DFT results

Calculations on the (11-20) surface of NaAlSSe (R3m) (16.2 Å film) with r2SCAN yield an electron affinity of 2.68 eV.

With HSE06, we obtain for the (010) surface of SnS (Pnma) (4.0 Å film) an electron affinity of 3.72 eV. As measured, SnS (Pnma) has an electron affinity of 3.65 eV (single crystal, 300 K, XPS and IPES).

Calculations on the (100) surface plane of CsRbO2 (Imm2) (4.2 Å thick film) with HSE06@PBE yield an electron affinity of 0.82 eV.

With RPBE+D3, we obtain for the (100) surface plane of NaAlSi (P4/nmm) (4.1 Å thick film) an electron affinity of 2.73 eV.

With optB86b-vdW, we obtain for an ultrathin sheet of BiSbSe3 (R3m) (thickness of 2 layers) (remark: doubtful) an electron affinity of 5.21 eV.

With rev-vdW-DF2, we obtain for a sheet of BN (P-6m2) (1 layer) (remark: doubtful: differences from other cells or methods may come from unequal k-meshes, smearings or other settings) an electron affinity of 1.68 eV. In experiments on BN (cubic, F-43m), the electron affinity is -0.3 eV.

Calculations on an ultrathin sheet of SnSe2 with PBEsol yield an electron affinity of 5.24 eV.

With HSE03, we obtain for the (11-20) surface of AgHF2 (R-3m) (3.7 Å film) an electron affinity of 3.42 eV.

Calculations on an ultrathin sheet of InSe (R3m) (1 ML) with HSE06+D3(BJ) yield an electron affinity of 4.02 eV. In experiments on InSe (layered, R3m), the electron affinity is 4.45 eV (few layers).

With PBE, we obtain for the (010) surface plane of MgZn2O3 (Imm2) (4.9 Å thick film) an electron affinity of 3.97 eV.

Calculations on the (110) surface plane of Na2BrF (P4/mmm) (5.6 Å thick film) with rSCAN yield an electron affinity of 1.85 eV.

With LDA, we obtain for the (110) surface plane of rutile TiO2 (P42/mnm) (6.4 Å thick film) an electron affinity of 5.39 eV. In experiments on TiO2 (rutile, P42/mnm), the electron affinity is 4 eV (single crystal, vacuum-reduced n-type, derived using Au work function 4.9 eV, Au Schottky barrier height).